Calculated properties

Calculations on TaVO5 [P21/m] (+3.6% biaxial strain in the (001) plane) with DFT-HSE06 yield a calculated band gap of 3.14 eV.

With HSE06@PBE, we obtain for hexagonal Mo₂SSe₃ [P6̄m2, No. 187] (biaxially strained by +1.5% in the (0001) plane) a calculated band gap of 0.79 eV.

With DFT-PBEsol, we obtain for ScInN2 [R-3m] (-1.5% uniaxial strain along [0001]) (remark: without LO-TO splitting) a highest zone-center phonon of 586 cm-1.

With GW (G0W0 from PBE), we obtain for monoclinic SnGe₃SSe₃ [Pm, No. 6] (under 1 GPa pressure) a calculated smallest direct gap of 1.138 eV.

Calculations on tetragonal AlTaO₄ (aluminum orthotantalate) [P4̄m2, No. 115] with HSE06@PBE yield a calculated smallest direct gap of 4.939 eV.

Calculations on M'-YTaO4 [P2/c] (+0.5% biaxial strain in the (100) plane) with DFT-PBEsol yield a lattice constant a of 5.088 Å, a lattice constant b of 5.449 Å, a lattice constant c of 5.313 Å, a density of 7.580 g/cm³, a mean distance to the nearest neighbour of 1.980 Å and a shortest distance from Ta to its first shell of neighbours of 1.876 Å. Experimentally, YTaO4 (M' monoclinic, P2/c) has a density of 7.55 g/cm³ (lightly doped phosphor). Experimentally, YTaO4 (P2/c) has a = 5.11, c = 5.292 Å (XRD, on the paper's own axes).

With GLLB-SC, we obtain for rhombohedral Ca₂PI [R3̄m, No. 166] a hole mass (harmonic mean over directions) of 0.806 m_e.

Calculations on hexagonal GdCl₃ (gadolinium trichloride) [P6₃/m, No. 176] (+2% [0001] uniaxial strain) with DFT-PBEsol yield a volume of 23.5 Å³/atom. In the lab, unstrained GdCl3 (P63/m) shows a volume of 24.09 Å³/atom (diffraction).

Calculations on rhombohedral GaBP₂ [R3m, No. 160] (at the lattice parameters of InBP₂) with SCAN yield a calculated band gap of 1.01 eV.

With DFT-r2SCAN, we obtain for trigonal AlBN₂ [P3m1, No. 156] (biaxially strained by -1.5% in the (0001) plane) a strain normal to the (0001) plane of 0.378 %.

Calculations on trigonal lead zinc sulfide PbZn₅S₆ [P3m1, No. 156] with DFT-PBEsol yield a volume of 21.0 Å³/atom.

Calculations on galena (lead monosulfide) [Fm3̄m, No. 225] with DFT-PBEsol yield a volume of 25.6 Å³/atom. Experimentally, it has a volume of 26.06 Å³/atom (250 K, diffraction).

Calculations on rhombohedral Hg₅S₃SeTe [R3m, No. 160] (biaxially strained by -4.5% in the (0001) plane) with DFT-PBEsol yield a strain normal to the (0001) plane of 4.301 %.

With DFT-PBEsol, we obtain for orthorhombic AlIn₂P₂As [Imm2, No. 44] (-3% [010] uniaxial strain) a lattice constant a of 4.119 Å, a lattice constant b of 11.91 Å, a lattice constant c of 5.897 Å, a density of 4.517 g/cm³, a mean distance to the nearest neighbour of 2.426 Å and a shortest distance from As to its first shell of neighbours of 2.469 Å.

Calculations on cubic AlSb (aluminium antimonide) [Pa3̄, No. 205] with SevenNet-0 (machine-learned potential) yield an energy relative to the wurtzite structure of 114.6 meV/atom.

Calculations on LiBiO3 [R-3c] with DFT-PBE yield a volume of 12.5 Å³/atom.